Q: What does EAM (force field) give for the Fe-Co-Pt-Ni compound FeCoPtNi (space group Pmmm, no. 47) (+0.75% uniaxial strain along [010])?
A: The volume per atom is 12 Å³ per atom.

In the lab, Hg3S2Cl2 (I213) shows a volume of 25.60 Å³/atom (diffraction).
Task: estimate the PBE+D3(BJ) result for corderoite (Hg₃S₂Cl₂).
Answer: volume per atom 25 Å³ per atom